DFT results

ruthenium tetraoxide (RuO4) [#15], 6 GPa
functional: rev-vdW-DF2
average volume per atom: 12 Å³ per atom

zinc silicon nitride (ZnSiN2) [#160], -2.4% biaxial strain parallel to (0001), zero out-of-plane strain
functional: PET-MAD-S 1.6 (machine-learned potential)
energy difference ΔE with respect to the unstrained lattice: 18.15 meV atom⁻¹
mean in-plane stress (negative in compression): -12.20 GPa

zincblende aluminum monophosphide, -0.8% [110] uniaxial strain
functional: PBE
average electronic part of the relative permittivity: 8.077
isotropically averaged refractive index n(λ → ∞): 2.842
experiment: unstrained AlP (zinc-blende, F-43m): electronic permittivity = 7.5; unstrained AlP (zincblende, F-43m): refractive index = 3 (at 500 nm)

Na2RuO3 [#12]
functional: PBE
electronic density of states near the Fermi level (within about 0.4 eV): 0.411 states/eV per atom
spin polarization around the Fermi energy: -59.22 %
maximum site-projected spin moment: 1.422 μ_B

Al2B2N3As [#187]
functional: rev-vdW-DF2
enthalpy of formation: 1.3 eV per atom

CuZr [Cm], -1.2% biaxial strain in the (100) plane
functional: MACE-MPA-0 (machine-learned potential)
energy difference ΔE with respect to the unstrained lattice: 1.099 meV atom⁻¹
mean in-plane stress (negative in compression): -0.835 GPa

NaCl-type sodium bromide
functional: revPBE
computed bandgap energy: 4.3 eV
experiment: band gap = 7.7 eV (single crystal)

cubic barium zirconium oxide [#221], -1.2% [111] uniaxial strain
functional: GW (G0W0 from PBEsol)
computed bandgap energy: 4.7 eV
experiment: unstrained BaZrO3 (cubic perovskite, Pm-3m): band gap = 4.76 eV (UV-visible transmittance)

BaSrZr2O6 [R3m]
functional: MACE-MPA-0 (machine-learned potential)
enthalpy of formation: -3.4 eV per atom

InAlN2 [#156], +1.5% [0001] uniaxial strain
functional: PBEsol
lattice parameter a: 3.305 Å
cell length c: 16.50 Å
crystal density: 5.421 g cm⁻³
avg. NN distance rNN: 1.986 Å
distance from aluminum to the closest atom in its first coordination shell: 1.883 Å
longest Al–neighbour distance in the first coordination sphere: 1.990 Å

BaPd2PSb [#99], (001) plane strained biaxially by +2%
functional: PBE
electronic density of states near the Fermi level (within about 0.2 eV): 0.285 states/eV per atom
energy difference ΔE with respect to the unstrained lattice: 6.523 meV atom⁻¹
mean in-plane stress (negative in compression): 2.246 GPa

K4SnS4 [#215]
functional: PBE
crystal density: 2.352 g cm⁻³
avg. NN distance rNN: 2.793 Å
lattice parameter a: 6.579 Å
mean K-site bond distance (CN = 7): 3.339 Å

CdZn2S2Se [#44]
functional: PBEsol
remark: doubtful
average electronic part of the relative permittivity: 6.703
isotropically averaged refractive index n(λ → ∞): 2.589

CuGeO2 [#129]
functional: rev-vdW-DF2
lattice parameter a: 3.743 Å
cell length c: 7.645 Å
crystal density: 5.213 g cm⁻³
avg. NN distance rNN: 1.968 Å

CaZnO2 [#160]
functional: MACE-MPA-0 (machine-learned potential)
enthalpy of formation: -2.2 eV per atom

Sn2SSe3, two-dimensional crystal
functional: PBE0@PBE
E_vac − E_VBM: 6.9 eV

Pb4SnTe5 [#12], (100) plane strained biaxially by +0.5%
functional: MACE-MPA-0 (machine-learned potential)
energy difference ΔE with respect to the unstrained lattice: 0.325 meV atom⁻¹
mean in-plane stress (negative in compression): 0.297 GPa

NaLiMn4O8 [Pmmn]
functional: r2SCAN
maximum site-projected spin moment: 3.750 μ_B

CdAl2GeO6 [#146], [1-100]–[11-20] shear strain: +1.5%
functional: PBE
avg. NN distance rNN: 1.918 Å
distance from germanium to the closest atom in its first coordination shell: 1.896 Å
longest Ge–neighbour distance in the first coordination sphere: 2.031 Å

LuNi5 [P6/mmm]
functional: PBEsol
electronic density of states near the Fermi level (within about 0.2 eV): 1.053 states/eV per atom
spin polarization around the Fermi energy: -21.21 %
maximum site-projected spin moment: 0.321 μ_B

GaAl2 [P-3m1], +2.4% biaxial strain in the (0001) plane
functional: r2SCAN
remark: doubtful: the k-mesh, or the interpolation on it, may be too coarse
mean in-plane stress (negative in compression): 2.385 GPa

Ti4Nb4C5 [#8], (001) plane strained biaxially by +1.2%
functional: PET-OMat-S (machine-learned potential)
energy difference ΔE with respect to the unstrained lattice: 4.403 meV atom⁻¹
mean in-plane stress (negative in compression): 4.440 GPa

lanthanum copper oxyselenide (LaCuOSe) [#129], (001) plane strained biaxially by +1%
functional: HSE03
computed minimum direct energy gap: 2.473 eV
experiment: unstrained LaCuOSe (P4/nmm): band gap = 2.8 eV (powder, diffuse reflectance absorption edge)

NaNbS2 [P63/mmc], -0.75% biaxial strain in the (0001) plane
functional: PET-MAD-S 1.6 (machine-learned potential)
remark: without LO-TO splitting
highest Γ-point phonon frequency: 401 cm-1